Simulation summary

When tetragonal TiWSe5 in I4mm, no. 107 is calculated with DFT (PBEsol), the ΔEf is -0.08 eV per atom.

We ran PET-OMat-S (machine-learned potential) on trigonal Mg5HgS6 in P3m1, no. 156 and found that its lowest q = 0 optical phonon frequency ν_opt (minus sign if imaginary) is 28.92 cm-1.

When tetragonal PbSiGe2 in P-4m2, no. 115 (uniaxial strain ε = +1.2% along [100]) is calculated with PET-OMat-S (machine-learned potential), the average volume per atom is 27.3 Å³ per atom.

We ran PET-OMat-S (machine-learned potential) on rhombohedral CdSnPBi in R3m, no. 160 (at the lattice parameters of CdSnPSb) and found that its lowest q = 0 optical phonon frequency ν_opt (minus sign if imaginary) is 37.06 cm-1.

We ran SevenNet-l3i5 (machine-learned potential) on trigonal SrCdZnAs2 in P3m1, no. 156 (+1% (0001) biaxial strain) and found that its lowest q = 0 optical phonon frequency ν_opt (minus sign if imaginary) is 58.74 cm-1.

When vacancy-ordered double perovskite Cs2TeCl6 in Fm-3m (-2% biaxial strain in the (001) plane) is calculated with r2SCAN meta-GGA, the static dielectric constant κ is 6.6.

When rhombohedral bismuth scandium oxide in R3c, no. 161 is calculated with DFT (PBEsol), the ΔEf is -2.46 eV per atom.

We ran DFT (PBEsol) on rhombohedral sodium metaantimonate in R3c, no. 161 and found that its ΔEf is -1.37 eV per atom.

When TiGa8 in I4/mmm is calculated with AM05 (remark: doubtful: it includes the strain energy of another functional's geometry), the ΔEf is -0.06 eV per atom.

Measurements on KAg2PS4 (I-42m) at ambient pressure find a = 6.598, c = 8.155 Å (single crystal, 293 K, single-crystal X-ray diffraction). When tetragonal KAg2PS4 in I-42m, no. 121 (at a pressure of 2 GPa) is calculated with DFT (PBEsol), the a-axis length is 6.497 Å, the unit-cell edge length c is 7.915 Å, the ρ_calc is 4.115 g/cc, the mean nearest-neighbour distance is 2.298 Å, the shortest Ag nearest-neighbour distance is 2.518 Å and the maximum first-shell bond length around silver is 2.518 Å.

When Mn2FeNi in P4/mmm is calculated with DFT (PBE), the total density of states (TDOS) at EF is 0.930 states/eV per atom, the average band velocity magnitude at EF is 2.463 10⁵ m/s, the spin polarization ratio near the Fermi energy is 25.82 % and the maximum site-projected spin moment is 2.852 μB.

We ran PBE+D3(BJ) on trigonal NbWSSe3 in P3m1, no. 156 (-1% (0001) biaxial strain) and found that its electronic DOS in a window of about ±0.2 eV centered on the Fermi energy is 0.463 states/eV per atom.

When orthorhombic Ag5BiS4Cl2 in Amm2, no. 38 is calculated with MACE-MPA-0 (machine-learned potential), the average volume per atom is 24.9 Å³ per atom.

When ScN (Fm-3m) is measured, the highest zone-centre phonon is 340.7 cm⁻¹ (film, spectroscopic ellipsometry). We ran DFT (PBEsol) on h-scandium(III) nitride in P6_3/mmc, no. 194 (remark: without LO-TO splitting) and found that its highest phonon wavenumber at q = 0 (without LO–TO splitting) is 502 cm-1.

When CoPdCu in P-3m1 (+0.75% biaxial strain in the (0001) plane) is calculated with WC, the calculated bandgap is 0.00 eV.

We ran HSE06@PBE on a sheet of stannous selenide and found that its calculated bandgap is 1.12 eV.